Calculated properties

When Al5ZnIr6 [Cmmm] is calculated with PBEsol, the N(E) within ~0.4 eV of EF is 0.136 states/eV per atom.
When In2NiYb [Cmcm] (under uniaxial strain of -1% in the [010] direction) is calculated with PBEsol, the N(E) within ~0.2 eV of EF is 2.133 states/eV per atom, the strain energy is 0.365 meV per atom and the applied uniaxial stress (σ > 0 for tension) is -0.795 GPa.
We ran PET-MAD-S 1.6 (machine-learned potential) on V3Mo3Si2 [R32] (+1.8% shear strain between [1-100] and [0001]) and found that its strain energy is 1.884 meV per atom and its shearing stress (τ) is 2.526 GPa.
When K2OsBr6 [Fm-3m] (+2% uniaxial strain along [111]) is calculated with r²SCAN, the atomic volume is 31.1 Å3/atom. As measured, unstrained K2OsBr6 (Fm-3m) has a volume of 30.35 Å³/atom (diffraction).
When C5H3I2N [Fmm2] (under an applied pressure of 3 GPa) is calculated with LDA, the atomic volume is 12.9 Å3/atom. As measured, C5H3I2N (Fmm2) at ambient pressure has a volume of 16.30 Å³/atom (148 K, diffraction).
When AuAgNi6In4 [P3m1] is calculated with MACE-MPA-0 (machine-learned potential), the atomic volume is 15.4 Å3/atom.
When Sc4SiTe3 [Pm-3m] is calculated with GAM, the atomic volume is 24.4 Å3/atom.
When Ge7Si6C3 [R3m] (at 6 GPa) is calculated with r²SCAN, the unit cell dimension a is 3.566 Å, the c is 71.93 Å, the D_calc is 4.483 g/cm^3, the average nearest-neighbor distance is 2.143 Å, the minimum first-shell coordination distance d_min of C is 1.962 Å and the distance from C to its farthest first-shell neighbor is 2.139 Å.
When Au8Mg [I4/mmm] is calculated with r²SCAN, the D_calc is 16.92 g/cm^3, the average nearest-neighbor distance is 2.876 Å, the unit cell dimension a is 8.758 Å, the c is 4.094 Å and the ⟨d⟩ from the Au site to its 12 NNs is 2.915 Å.
When C20H10N4S2 [P-1] (at 3 GPa) is calculated with PET-OMat-S+D3(BJ) (machine-learned potential), the lowest optical phonon frequency at Γ (imaginary shown as negative) is 36.30 1/cm.
We ran PBEsol on GaPt2RhSc4 [R-3m] and found that its N(E) within ~0.2 eV of EF is 0.602 states/eV per atom.
When Zn4CdSe3Te2 [Cm] is calculated with HISS, the computed bandgap energy is 2.07 eV.
When WLi8Se3O16 [P2] is calculated with HSE06 (remark: doubtful: two programs disagree under PBEsol), the ⟨d⟩ from the W site to its 6 NNs is 1.940 Å.
We ran GFN1-xTB (tight binding) on Ga4N3P [Amm2] and found that its atomic volume is 15.4 Å3/atom.
We ran PBEsol on In3Al2P5 [R3m] and found that its computed smallest valence-to-conduction band gap at the same k-point is 1.290 eV. As measured, In3Al2P5 (alloy, P63mc) has a band gap of 2.23 eV (nanostructure, 300 K, photoluminescence).
When Au2SrGeS2Se2 [P21212] (P21212 ordered phase, 54% dissimilar pairs) is calculated with MS2 (remark: doubtful: it includes the strain energy of another functional's geometry), the energy relative to the ordered C2 structure is -4.959 meV per atom.